DFT results

With DFT-LDA, we obtain for CaAgAs (P-6m2) a N(E) within ~0.2 eV of EF of 0.152 states/eV per atom. Calculations on triclinic C₂H₈ClN₅O (P1̄) (uniaxially strained by -4.5% along [001]) with SCAN0 yield a computed direct gap Eg,dir of 6.949 eV. Calculations on PbCd4Se5 (Imm2) (-4.5% uniaxial strain along [001], other dimensions held) with GGA-PBEsol yield a total energy per atom referenced to zero strain of 11.03 meV/atom and a uniaxial stress (tension positive) of -2.417 GPa. With DSH, we obtain for monoclinic C₆H₁₈SSi₂ (C2/c) (under 6 GPa) a computed bandgap of 7.78 eV. Calculations on monoclinic Zr₂I₄BrCl (Pm) (under 3 GPa) with r2SCAN+D3(BJ) yield a longest I bond length in the first coordination shell of 2.894 Å and a relative change in volume ΔV/V0 of -13.96 %. Calculations on L11 CuPt (uniaxially strained by -0.5% along [112̄0]) with r2SCAN+rVV10 yield a N(E) within ~0.2 eV of EF of 0.390 states/eV per atom and an average Fermi velocity of 8.026 10⁵ m/s. Calculations on WPtNi6 (P4/mmm) with HSE yield a computed bandgap of 0.00 eV. Calculations on monoclinic AlAgMgSe₃ (Cm) (uniaxially strained by -1% along [010]) with HSE yield a computed bandgap of 1.84 eV. With HSE, we obtain for monoclinic Mn₄P₃ (C2/m) (under 6 GPa) a N(E) within ~0.4 eV of EF of 0.351 states/eV per atom, a spin polarization P close to the Fermi level of -23.38 % and a largest on-site spin moment of 3.489 μB. With r2SCAN+D3(BJ), we obtain for monoclinic C₂N₄O₄S₃ (C2/c) (under 1.5 GPa) (remark: without LO-TO splitting) a top zone-centre optical mode of 1563 cm^-1. Calculations on tetragonal InCuAuNi (P4₂/mmc) with r²SCAN yield a N(E) within ~0.4 eV of EF of 0.408 states/eV per atom and a total-energy difference E − E(ordered F4̄3m) of -3.725 meV/atom. Calculations on rhombohedral Bi₂FeSrO₆ (R3) (+3% [0001] uniaxial strain, lateral dimensions fixed) with B1WC (remark: doubtful: the step to a band edge, which was taken from another method's bands, may not hold here) yield a computed bandgap of 0.51 eV. Calculations on Ba2YInAg2S2Se4 (C2/m) (+1.5% uniaxial strain along [100]) with GGA-PBEsol yield a computed bandgap of 0.56 eV. Calculations on TiNb2Pt4Al (R-3m) with MS-PBEl yield a volume of 15.9 Å³/atom. Calculations on orthorhombic SnSi₂O₆ (C222) (under biaxial strain of -1.2% in the (001) plane) with rev-vdW-DF2 yield a directionally averaged hole effective mass (harmonic mean) of 1.867 m_e. With GLLB-SC, we obtain for C6F8O4 (P-1) (+3% uniaxial strain along [100], other dimensions held) a computed direct gap Eg,dir of 5.121 eV. Calculations on tetragonal TaVSi (I4/mmm) with GGA-PBEsol yield a volume of 15.3 Å³/atom. With GGA-PBEsol, we obtain for rhombohedral LuSiO (R3̄m) a ΔHf of -2.21 eV atom⁻¹. With MS1, we obtain for hexagonal Cu₆AgGe (P6̄m2) a N(E) within ~0.2 eV of EF of 0.302 states/eV per atom. With LAK, we obtain for orthorhombic Al₆PtCo₅ (Cmmm) a magnetic moment of 0.22 μ_B/atom. Calculations on YGaCl6 (Fm-3m) with GGA-PBEsol yield a ΔHf of -1.59 eV atom⁻¹. With HSEsol, we obtain for MgZr2Pt9 (P4/mmm) (+2% biaxial strain in the (110) plane, other dimensions held) a N(E) within ~0.4 eV of EF of 0.443 states/eV per atom, a total energy per atom referenced to zero strain of 20.66 meV/atom and a ⟨σ∥⟩ (tension positive) of 10.17 GPa. Calculations on HfSe2 (P63/mmc) with optPBE-vdW yield a computed bandgap of 0.17 eV. When HfSe2 (P-3m1) is measured, the band gap is 1.13 eV. With r²SCAN, we obtain for monoclinic ScBiSn₂Se₂S₃ (Cm) (+3.6% (001) biaxial strain, out-of-plane dimension fixed) (remark: doubtful) an electron effective mass of 0.25 m_e. With rVV10, we obtain for triclinic C₆Cl₈O₄ (P1̄) a ΔHf of -0.49 eV atom⁻¹. With r2SCAN+rVV10, we obtain for tetragonal Ta₅Te₂ (I4/mmm) (remark: doubtful: it includes the strain energy of another functional's geometry) a ΔHf of -0.21 eV atom⁻¹. With HSE, we obtain for MgCd3Te4 (I-42m) (+1.5% biaxial strain in the (110) plane) an electron effective mass of 0.12 m_e. Calculations on rhombohedral Al₅Ga₃P₇As (R3m) with GGA-PBEsol yield a directionally averaged hole effective mass (harmonic mean) of 0.358 m_e. Calculations on hexagonal CuSrSb (P6₃/mmc) with vdW-DF3-opt1 yield a ΔHf of -0.75 eV atom⁻¹. With HSE, we obtain for tetragonal WBaO₄ (under biaxial strain of -1% in the (100) plane) a lattice parameter c of 12.59 Å, a theoretical density of 6.342 g/cc, a mean nearest-neighbour (NN) spacing of 1.940 Å, a min. O–1NN distance of 1.782 Å, a longest O bond length in the first coordination shell of 1.784 Å and a strain perpendicular to the (100) plane of 1.048 %. Measurements on unstrained WBaO4 (I41/a) find a = 5.61, c = 12.71 Å. Measurements on unstrained WBaO4 (tetragonal, I41/a) find a density of 6.35 g/cm³. Calculations on hexagonal NiCo₃ (P6̄m2) (under 16 GPa) with WC (remark: doubtful: differences from other cells or methods may come from unequal k-meshes, smearings or other settings) yield a magnetocrystalline anisotropy energy E_MCA (positive favors an easy axis) of 0.016 meV/atom and a K_MCA (> 0 for an easy axis) of 0.257 MJ/m³. Calculations on monoclinic Au₂CaGeS₂Se₂ (C2) (under biaxial strain of -1.2% in the (100) plane) with HSE06+D3 yield a volume of 24.9 Å³/atom.